When the (110) surface of full-Heusler VMn2Al (film thickness 10.1 Å) is calculated with PBE (remark: doubtful: it includes the strain energy of another functional's geometry), the surface energy γ is 2.44 J/m^2.
We ran PBE on the (11-20) surface of AgCuAl (space group R3m, No. 160) (film thickness 5.7 Å) and found that its WF is 4.10 eV.
We ran MACE-MPA-0 (machine-learned potential) on the (11-20) surface of CdZnSe2 (space group R3m, No. 160) (film thickness 8.4 Å) and found that its surface energy γ is 0.25 J/m^2.
We ran vdW-DF-C09 on the (10-10) surface of hcp iridium (space group P63/mmc, No. 194) (film thickness 7.1 Å) and found that its calculated band gap is 0.00 eV. In the lab, bulk Ir (fcc, Fm-3m) shows a band gap of 0 eV (a metal, no gap).
When the (010) surface of WGeSi (space group Cmmm, No. 65) (film thickness 8.1 Å) is calculated with r2SCAN, the DOS near E_F (about ±0.2 eV) is 0.406 states/eV per atom.
We ran HSE06@PBE on an isolated sheet of BiSbSe2Te (space group R3m, No. 160) (number of layers: 2) and found that its calculated lowest direct bandgap is 0.753 eV. In the lab, bulk BiSbSe2Te (tetradymite solid solution, R-3m) shows a band gap of 0.3 eV (77 K, scanning tunneling spectroscopy).
When Cd substituting for In (site 2 of 2) in In3AlSb3As (space group Pmmm) (8.33% Cd) is calculated with PBE, the DOS near E_F (about ±0.4 eV) is 0.519 states/eV per atom.
When the (001) surface of silicon-I (slab thickness 9.6 Å, H-passivated) is calculated with optB86b-vdW, the CBM depth below vacuum is 3.90 eV.
We ran PET-MAD-S 1.6+D3(BJ) (machine-learned potential) on CsKAgSbCl6 (space group F-43m, No. 216) (remark: doubtful: the cell and its end members may not have kept one structure) and found that its enthalpy of mixing ΔH_mix from the Fm-3m end members Cs2AgSbCl6 and K2AgSbCl6 is 1.193 meV/atom.
When zinc-blende cadmium selenide (space group F-43m, No. 216) is calculated with r2SCAN, the atomic volume is 29.0 Å³/atom. Experiment gives CdSe (P63mc) a volume of 28.05 Å³/atom (diffraction).
We ran HSE06@PBE on the (11-20) surface of Mg2SSe (space group P3m1, No. 156) (film thickness 12.5 Å) and found that its CBM depth below vacuum is 3.08 eV.
We ran PBE on neutral V_Se in a sheet of HfSSe (relative to the pure elements, supercell of 36 atoms) and found that its defect formation enthalpy ΔH_f is 2.92 eV.
We ran PBE on the (010) surface of Ni2GeSi (space group Pmn21, No. 31) (film thickness 10.5 Å) and found that its calculated band gap is 0.00 eV.
We ran MACE-MPA-0 (machine-learned potential) on CsCl-type MgSc and found that its E_f is -0.04 eV/atom.
We ran MS2 on the (11-20) surface of MnBi (space group P63/mmc) (4.2 Å film) and found that its total magnetic moment per atom is 1.76 Bohr magnetons per atom.
When the (110) surface of orthorhombic chromium orthovanadate (space group Cmcm, No. 63) (film thickness 4.6 Å) is calculated with PBE (remark: doubtful: it includes the strain energy of another functional's geometry), the surface energy γ is 0.48 J/m^2.
When the (100) surface of alpha-cadmium(II) sulfate (film thickness 6.5 Å) is calculated with HSE06@PBE, the CBM depth below vacuum is 4.08 eV.
When an isolated sheet of Si2CO2 (space group I-4m2, No. 119) (1L nanosheet) is calculated with HSE06@PBE, the ionization potential (IP) is 7.92 eV.
We ran PBE on magnesia (space group P42/mnm, No. 136) and found that its lattice parameter a is 5.568 angstrom, its length of lattice vector c is 3.294 angstrom, its ρ is 2.622 g cm⁻³, its mean distance to the closest neighbouring atom is 1.972 angstrom and its minimum atomic pair distance r_min is 1.972 angstrom. As measured, MgO (Fm-3m) has a density of 3.5 g/cm³ (pore-free).
When an isolated sheet of epsilon-gallium(II) selenide (number of layers: 2) is calculated with PBE+D3(BJ), the calculated lowest direct bandgap is 1.548 eV. In the lab, bulk GaSe (ε, P-6m2) shows a smallest direct gap of 2.13 eV (single crystal, 4.2 K, magneto-optical absorption).
When GeSc2Se2Te2 (space group Pmm2, No. 25) is calculated with HSE06, the calculated band gap is 0.69 eV.
When a neutral Ta vacancy (site 1 of 2) in NaLiTa2O6 (space group R3) (40-atom cell) is calculated with PBE (remark: doubtful: the moment doesn't fit the electron count, so bands are partly filled on this k-mesh), the total spin moment m_s of the cell is 3.928 μ_B and the maximum atom-resolved spin moment is 0.530 μ_B.
When BaNaP6 (space group Cm, No. 8) is calculated with LDA, the DOS near E_F (about ±0.4 eV) is 0.206 states/eV per atom.
When the (010) surface of Na2CdCl4 (space group Pbam) (17.7 Å film) is calculated with PBE, the CBM depth below vacuum is 3.26 eV.
When neutral B_i in 6R-tantalum(IV) sulfide (in the sulfur-rich limit, using a cell of 24 atoms) is calculated with PET-OMat-S (machine-learned potential) (remark: doubtful: it includes the strain energy of another functional's geometry), the defect formation enthalpy ΔH_f is 1.02 eV.
When the (11-20) surface of TaPbSe2 (space group P-6m2, No. 187) (film thickness 5.2 Å) is calculated with PBE (remark: doubtful), the DOS near E_F (about ±0.2 eV) is 0.649 states/eV per atom.
We ran PBEsol on the (110) surface of KFe2S3 (space group Cmcm) (20.0 Å film) (remark: doubtful) and found that its DOS near E_F (about ±0.2 eV) is 0.574 states/eV per atom.
When N substituting for C (site 1 of 6) in SnSi5C6 (space group P3m1) (5.56% N) is calculated with GFN1-xTB (tight binding), the calculated max. energy gap near E_F is 1.764 eV and the calculated ε(lowest unoccupied) − ε(highest occupied) is 0.000 eV.
We ran r2SCAN on N_O (4-fold site) in M'-yttrium tantalate (12.5% N doping) and found that its lattice parameter a is 5.075 angstrom, its lattice parameter b is 5.485 angstrom, its length of lattice vector c is 5.429 angstrom, its average distance from the dopant site to its nearest neighbor is 1.993 angstrom and its relative change in volume per atom is 1.545 %.
When a neutral Si vacancy (next to 2 Hf, 4 Si and 2 Ti) in HfTi3Si8 (space group Amm2) (36-atom cell) is calculated with PBEsol, the DOS near E_F (about ±0.4 eV) is 0.297 states/eV per atom.
We ran LDA on the (100) surface of Zr2Si3Ge (space group C2) (4.5 Å film) and found that its WF is 4.25 eV.
We ran r2SCAN on the (110) surface of zinc-blende cadmium telluride (film thickness 13.6 Å) and found that its surface energy γ is 0.27 J/m^2.